Computed values

Formula; Space group; Theory; Remark; Volume [Å³ per atom]; experimental value
Mg2NdSi2; P4/mmm; r2SCAN; -; 21.2; -
Ba4Pd5Rh3Cd4; Cm; r2SCAN; -; 25.5; -
Cd₄I₅Br₃; Pm; r2SCAN+D3(BJ); -; 33.7; -
MnPtCuAl; F-43m; r2SCAN; -; 13.9; -
FeIn₂Se₄ (iron indium selenide); I-42m; r2SCAN; -; 27.9; -
In₂Rh₃Mg; Cmmm; r2SCAN; -; 15.9; -
Tl₄SrBaO₄; P2/m; LDA; -; 20.3; -
Cd₂Zn₂Ca₄As₃P; Pm; MACE-MPA-0 (machine-learned potential); -; 24.5; -
Ti2Ga; Cmcm; PBEsol; -; 15.7; Ti2Ga (P63/mmc): volume = 16.15 Å³/atom (diffraction)
BiAgSr; F-43m; TM; -; 29.7; BiAgSr (P63/mmc): volume = 29.10 Å³/atom (diffraction)
Bi₂Ca₅O₂; P4/mmm; r2SCAN; -; 24.2; -
Ba₄SbI₅; C2/m; PBEsol; -; 48.6; -
V₄O₂H₇F; P1; HISS; -; 10.1; -
CaNi2Al2; Fmmm; MACE-MPA-0 (machine-learned potential); -; 16.8; -
GaMg₃; P-6m2; MACE-MPA-0 (machine-learned potential); -; 21.3; -
LaLuO₃ (lanthanum lutetium oxide); P3m1; r2SCAN; -; 14.6; -
Cd₄Te₂SSe; Cm; r2SCAN; -; 31.0; -
Cu₂HPS₄; P1; PET-OMAD-S (machine-learned potential); -; 16.1; -
Bi₃RuMnP; Pm; r2SCAN; not the ground state; 23.5; -
NaMnCl₃ (sodium manganese trichloride); R-3; r2SCAN+rVV10; -; 22.7; volume = 23.36 Å³/atom (diffraction)
Cu₂Co; P-6m2; PET-OMat-S (machine-learned potential); -; 11.5; -
BiY₃Te₂; C2/m; PBEsol; doubtful: it relaxed to a cell whose proportions differ from the given one's by over 8%; 28.8; -
Pt2SeS; P42; GFN1-xTB (tight binding); -; 18.8; -
Al₅NiPt₄; Cmmm; r2SCAN+rVV10; -; 13.8; -
PtLi₃NaO₄; Cm; MACE-MPA-0 (machine-learned potential); -; 12.0; -
LiNa₂TeF; P4/mmm; PET-MAD-S 1.6 (machine-learned potential); -; 18.4; -
Pt₂Co₅; C2/m; r2SCAN; -; 12.3; -
Bi₃CuO₆; P2/m; PBEsol; -; 14.3; -
Ni₄Pd₃Co₂; C2/m; PBEsol; -; 11.9; -
AuSn2Bi; R3m; r2SCAN; -; 27.4; -
TiV2Ru; F-43m; r2SCAN; -; 13.8; -
Au5Ni4; I4/mmm; PBEsol; -; 14.1; -